First-principles data

r²SCAN gives FrRb2SnF7 (P4/mbm) a volume of 19.5 Å³/atom.
r²SCAN gives Li9Hg (R-3m) a density of 2.28 g/cm³, an energy above competing phases of 9 meV/atom, a cohesive energy of 1.58 eV/atom and a states at Fermi level of 0.47 per eV per atom.
Boltzmann equation in r2SCAN predicts that YScS3 (Pnma) has a mean lattice thermal conductivity at 300 K by the Boltzmann equation in r2SCAN of 2.15 W/(m K), a ratio of the best direction's lattice thermal conductivity to the worst's at 300 K by the Boltzmann equation in r2SCAN of 1.17 and a lattice thermal conductivity in its worst direction at 300 K by the Boltzmann equation in r2SCAN of 1.99 W/(m K).
In experiments on SnBr2 (Pnma), the formation enthalpy is -63.6 kcal/mol, or -0.919 eV/atom (single crystal, 298 K). r2SCAN+rVV10 gives SnBr2 (Pnma) a formation energy of -0.82 eV/atom.
r²SCAN predicts that Zr2Ta3Al (R-3c) has a volume of 19.6 Å³/atom.
r2SCAN+rVV10 gives TiSiTe (I4/mmm) a formation energy of -0.60 eV/atom.
r²SCAN predicts that BaY2ZnO5 (Pnma) has a density of 6.14 g/cm³, an energy above competing phases of 1 meV/atom and a cohesive energy of 6.05 eV/atom.
r2SCAN, for the best-conducting or the mean polarisation gives Mg2Pt2Sn (P-3m1) (remark: above a zero of ε1 at 3.74 eV that is too damped to count) an energy of the lowest plasmon for the best-conducting or the mean polarisation of 15.71 eV.
Experiment gives NbB2 (P6/mmm) a formation enthalpy of -181 kJ/mol (298 K, direct synthesis calorimetry). r2SCAN+rVV10 predicts that AlB2-type NbB2 (P6/mmm) has a formation energy of -0.77 eV/atom.
r²SCAN gives LiSrH2F (P4/mmm) a volume of 11.0 Å³/atom.
r²SCAN gives Sr2ZrTiO6 (P4/mmm) a volume of 13.2 Å³/atom.
r²SCAN predicts that CaAlTcO6 (F-43m) has an electronic permittivity of 6.84, a lowest optical vibration of -139 cm⁻¹ and a highest vibration at Γ, with the longitudinal shift of 926 cm⁻¹.